{"formula": "zinc-blende HgS", "xc": "rev-vdW-DF2", "formation energy [eV/atom]": -0.20, "experiment": "formation enthalpy -53.6 kJ/mol (metacinnabar, 298.15 K)"}
{"formula": "rhombohedral Ti7Si4", "sg": "R-3m, rhombohedral", "xc": "GGA-PBEsol", "electronic DOS in a window of about ±0.4 eV centered on the Fermi energy [states/eV per atom]": 0.964}
{"formula": "orthorhombic YSc2AlN4", "sg": "Pmmm, orthorhombic", "xc": "r²SCAN", "unit cell dimension a [Å]": 3.150, "unit-cell edge length b [Å]": 4.624, "cell length c [Å]": 6.337, "theoretical density [g/cm3]": 4.710, "mean NN distance [Å]": 2.182}
{"formula": "hexagonal NiCN2", "sg": "P6_3/mmc, hexagonal", "xc": "CHGNet 0.3.0 (machine-learned potential)", "remark": "not the ground state", "volume per atom [A^3/atom]": 9.8, "experiment": "volume 9.98 Å³/atom (293 K, diffraction)"}
{"formula": "hexagonal LaNi2Ga", "sg": "P6_3/mmc, hexagonal", "xc": "rev-vdW-DF2", "electronic DOS in a window of about ±0.2 eV centered on the Fermi energy [states/eV per atom]": 0.774}
{"formula": "hexagonal BaSrRu2O6", "sg": "P6_3/mmc, hexagonal", "case": "at 4 GPa", "xc": "GGA-PBEsol", "electronic DOS in a window of about ±0.4 eV centered on the Fermi energy [states/eV per atom]": 0.581}
{"formula": "cubic LiSrHfNbO6", "sg": "F-43m, cubic", "xc": "HSE", "theoretical density [g/cm3]": 5.934, "mean NN distance [Å]": 2.148, "unit cell dimension a [Å]": 8.026, "average Li-site bond length (12 nearest neighbors) [Å]": 2.838}
{"formula": "trigonal Hf2CoCu3Al2", "sg": "P3m1, trigonal", "xc": "MACE-MPA-0 (machine-learned potential)", "incompressibility [GPa]": 141}